* BiSb3S3Te3, Cl substituting for Te (site 1 of 3) in a sheet, 1 in 6: revPBE+D3(BJ) calculated largest spacing between adjacent energy levels near the Fermi level 0.711 eV, calculated energy gap between occupied and unoccupied states 0.000 eV
* AlIn5N6 in R3, #146, neutral Cu(i) center, 24 atoms per supercell: GGA-PBEsol maximum displacement of a host atom from its unrelaxed position 0.228 Å
* (110)-oriented SnHfS4 surface in I41/a, #88, 8.8 Å thick layer: GGA-PBE mean nearest-neighbour (NN) spacing 2.436 Å, film thickness measured between the outermost atomic centers 7.510 Å, separation of the closest pair of atoms 2.355 Å
* ordered Hf0.5Zr0.5C in P-6m2, #187: GGA-PBEsol a-axis length 3.329 Å, c-axis length 5.185 Å, D_calc 9.799 g/cm3, mean nearest-neighbour (NN) spacing 2.312 Å, separation of the closest pair of atoms 2.305 Å
* ordered Al0.25In0.75P0.5As0.25Sb0.25 in Pmm2, #25: GGA-PBE maximum zone-centre vibrational frequency of the computational cell 367.4 cm^-1, enthalpy of mixing ΔH_mix from the Pmm2 end members In4P2AsSb and Al4P2AsSb 6.356 meV/atom
* ZrSSe, two-dimensional (2D) nanosheet: HSE calculated energy band gap 1.4 eV
* Cs3KAg2SbBi in Pm, #6: LDA (remark: doubtful: it includes the strain energy of another functional's geometry) enthalpy of mixing ΔH_mix from the Amm2 end members K4Ag2SbBi and Cs4Ag2SbBi 7.418 meV/atom
* 3R-MoS2, two-dimensional (2D) nanosheet, layer count 5: HSE06@PBE calculated minimum direct band gap 2.122 eV
* rosiaite-type CaSb2O6, Ge(Sb) center, 1 out of 16: revPBE+D3(BJ) net spin magnetisation per cell 1 μB, highest spin moment of any atom 0.150 μB
* HfPdAl in F-43m, (110) surface, 4.3 Å film: LDA workfunction 4.2 eV
* SnHfZrPb3O9 in Cm, #8: r²SCAN (remark: doubtful: it includes the strain energy of another functional's geometry) enthalpy of mixing ΔH_mix from the Cm end members Pb3ZrSn2O9 and Pb3ZrHf2O9 -4.479 meV/atom
* PtTe2 in P-3m1, Sb substituting for Te, 16.7% Sb: r²SCAN density of electronic states g(E) within roughly 0.4 eV on either side of the Fermi level 0.269 states/eV per atom
* cubic perovskite CaRbF3: r²SCAN a-axis length 4.450 Å; vs experiment: a = 4.45 Å (cubic perovskite)
* Heusler TiFe2Sn in Fm-3m, neutral Sn vacancy, 32-atom cell: r²SCAN density of electronic states g(E) within roughly 0.4 eV on either side of the Fermi level 0.582 states/eV per atom, DOS spin polarization near EF -22.89 %, net spin magnetisation per cell 28.72 μB, highest spin moment of any atom 2.664 μB
* ordered Ba0.5Sr0.5TiO3 in Fm-3m, #225: LDA relative permittivity εr (electronic contribution, averaged over directions) 6.570, directionally averaged long-wavelength refractive index 2.563, birefringence (ne − no) 0.000; vs experiment: Ba0.5Sr0.5TiO3 (alloy, Pm-3m): electronic permittivity 5.72 (298 K, square of refractive index, film deposited at 40% OMR, refractive index squared), refractive index 1.97 (film, at 800 nm)
* Pb2SSe in R-3m: r²SCAN+rVV10 calculated minimum direct band gap 0.709 eV; vs experiment: PbS0.5Se0.5 (alloy, Fm-3m): band gap 0.33 eV (300 K)
* FeB-type TiSi in Pnma, (100) surface, 9.8 Å film: GGA-PBE mean nearest-neighbour (NN) spacing 2.465 Å, film thickness measured between the outermost atomic centers 8.174 Å, separation of the closest pair of atoms 2.387 Å
* Zr3SiO8 in Cmmm, Nb substituting for Zr (site 2 of 2), 1 in 6: r²SCAN substitutional energy 2.5 eV
* α-cristobalite GeO2 in P41212, (001) surface, 7.3 Å film: GGA-PBE calculated minimum direct band gap 1.974 eV; vs experiment: bulk GeO2 (rutile, P42/mnm): band gap 4.68 eV (10 K, optical absorption)
* SnSi4C5 in P3m1, N substituting for C (site 3 of 5), 1 in 20: GGA-PBE calculated largest spacing between adjacent energy levels near the Fermi level 0.212 eV, calculated energy gap between occupied and unoccupied states 0.000 eV
* wurtzite ZnO in P63mc: PET-MAD-S 1.6 (machine-learned potential) cell volume per atom 12 Å³ per atom; vs experiment: volume 11.90 Å³/atom (298 K, diffraction)
* (100)-oriented ordered Sc0.6In0.4N surface in C2/m, #12, 9.3 Å thick layer: PET-MAD-S 1.6 (machine-learned potential) surface energy per unit area 3.1 J/m2
* CoB, (010) film, about 11 Å thick, with Al for the outermost B: GGA-PBEsol mean nearest-neighbour (NN) spacing 2.055 Å, separation of the outermost nuclei along the surface normal 11.14 Å, dNN between a substituted site and the rest of the film 2.309 Å
* Ni6Pd6CoFeV2 in I-42m, #121: GGA-PBEsol density of electronic states g(E) within roughly 0.4 eV on either side of the Fermi level 1.163 states/eV per atom, DOS spin polarization near EF -37.27 %, highest spin moment of any atom 3.069 μB, enthalpy of mixing ΔH_mix from the P-4m2 end members VFePd3Ni3 and VCoPd3Ni3 2.368 meV/atom